Calculated properties

WMoN₂F₂ (P6̄m2)
functional: PBE+D3(BJ)
remark: doubtful
ρ_calc: 7.936 g/cm3
lattice parameter c: 10.13 Å

wurtzite AlN, biaxially strained by -2.4% in the (101̄0) plane
functional: PBEsol
volume: 10 Å3/atom
observed: unstrained AlN (P63mc): volume 10.43 Å³/atom (diffraction)

K₂Li₂AsBr (R3m), under 0.5 GPa pressure
functional: r2SCAN
calculated band-gap energy: 0.7 eV

KRbAu₂ (Fm3̄m), biaxially strained by -2.4% in the (001) plane
functional: r2SCAN
volume: 32 Å3/atom

AlB₂N₃ (Cm), biaxially strained by -1.2% in the (001) plane
functional: MS2
electron effective mass m*: 1.01 m0

InAlO₃ (R32), biaxially strained by -0.8% in the (112̄0) plane
functional: MACE-MPA-0 (machine-learned potential)
energy relative to the unstrained structure: 1.417 meV/atom
average in-plane stress (tensile positive): -2.594 GPa

TaVSi₂ (R3̄m)
functional: PBE
volume: 16 Å3/atom

Mg3SeTe2 (P3m1)
functional: PBEsol
remark: without LO-TO splitting
maximum zone-center phonon frequency (no LO-TO splitting): 301 cm-1

TiO₂ (C2/m), at the lattice parameters of ZrO₂
functional: LAK
remark: doubtful: a control may not isolate what it is meant to, or may not be quite as described
hole effective mass m_h* harmonically averaged over directions: 2.185 m0
observed: unstrained TiO2 (anatase, I41/amd): hole mass 0.8 m_e (298 K)

TaVCSn (Pmm2)
functional: PBE
electronic density of states near the Fermi level (within about 0.2 eV): 0.570 states/eV per atom

Sr3GdRhO6 (R-3c)
functional: PBE+U
magnetic moment: 0.6 μB/atom

SrMgHfTiO₆ (Pmm2)
functional: PBEsol
formation enthalpy: -3.1 eV/atom

Mn₃ZnN (Pm3̄m)
functional: PW91
magnetic moment: 0.8 μB/atom

Al₅P₄As (I4̄)
functional: PBEsol
transverse wave speed c_T in a polycrystalline solid: 4.096 km s⁻¹
Debye temperature from elastic constants: 492.8 K

NaFeO₂ (C2/m), under biaxial strain of +2.4% in the (100) plane, other dimensions fixed
functional: SevenNet-l3i5 (machine-learned potential)
energy relative to the unstrained structure: 9.852 meV/atom
average in-plane stress (tensile positive): 5.680 GPa

WMo₃S₆Se₂ (Pm), ε_[010] = +1%, uniaxial
functional: PET-OMat-S+D3(BJ) (machine-learned potential)
energy relative to the unstrained structure: 1.058 meV/atom
uniaxial stress (+ tensile, − compressive): 1.830 GPa